Computed values

compound, space group, system, functional, remark, result, measured
Cl6MgMn2, #12, -, rVV10, not the ground state, maximum local spin moment 4.489 μ_B, -
infinite-layer SrCuO2, P4/mmm, "Mo substituting for Sr, 1 in 8", r2SCAN+D3(BJ), "doubtful: differences from other cells or methods may come from unequal k-meshes, smearings or other settings", maximum local spin moment 1.292 μ_B, -
Gd2S3, #62, -, HSE06, -, maximum local spin moment 7.015 μ_B, -
ErMnO3, #62, "(001)-oriented surface, 5.2 Å film", TASK, -, maximum local spin moment 3.746 μ_B, -
Fr4P2Zn, #166, "Vac_Zn (q = 0), 28-atom cell", DD-RSH-CAM, "doubtful: differences from other cells or methods may come from unequal k-meshes, smearings or other settings", maximum local spin moment 0.338 μ_B, -
AlF5V, #71, "(001)-oriented surface, 11.3 Å film", HSEsol, -, maximum local spin moment 2.415 μ_B, -
Rb2ReCl6, Fm-3m, "(111) surface, 11.5 Å film", r2SCAN, not the ground state, maximum local spin moment 2.060 μ_B, -
HfTiVSe6, Cm, -, HISS, -, maximum local spin moment 1.830 μ_B, -
ClH2O2Tb, #11, -, HSE06, not the ground state, maximum local spin moment 5.892 μ_B, -
Ag4As4K5Na2Sr, #1, close pair, PBEsol, -, maximum local spin moment 0.002 μ_B, -
FeNb3, #123, -, PBEsol, doubtful, maximum local spin moment 0.286 μ_B, -
IrO6PoRb, #149, -, r2SCAN, -, maximum local spin moment 0.994 μ_B, -
AlCrSe3, #11, -, LDA, -, maximum local spin moment 2.773 μ_B; harmonic average of the effective mass of holes over crystal directions 1.849 m0, -
Ba3Br2Fe2O5, #199, -, mBEEF, not the ground state, maximum local spin moment 4.038 μ_B, -
CaMg6O8V, #123, -, r2SCAN+D3(BJ)-ATM, -, maximum local spin moment 2.367 μ_B, -
BaFe2H6, #191, "(10-11)-oriented surface, 9.2 Å film", HISS, -, maximum local spin moment 2.962 μ_B, -
Cd2CuP2O8, P-1, -, LDA, -, maximum local spin moment 0.000 μ_B, -
CoO4P, #62, -, r2SCAN+rVV10, not the ground state, maximum local spin moment 3.029 μ_B, "ordered moment = 3.1 μB (for Co, neutron powder diffraction)"
Gd2Te3, #62, -, PBEsol, -, maximum local spin moment 6.977 μ_B, -
TaVCdBr6, Cm, -, HSE06+D3(BJ), -, maximum local spin moment 2.294 μ_B, -
F6KRh, #148, "(11-20)-oriented surface, 3.7 Å film", r2SCAN, -, maximum local spin moment 1.125 μ_B, -
Br4K2Pt, #123, "S_Br, 1 in 16", r2SCAN, doubtful: the result may have an error that comes from the set-up or the analysis, maximum local spin moment 0.386 μ_B, -
CoF2O6S2, #147, -, LDA+U, -, maximum local spin moment 2.725 μ_B, -
Ba4Co2Cu4O4S3Se, #38, -, HSE06, -, maximum local spin moment 2.607 μ_B, -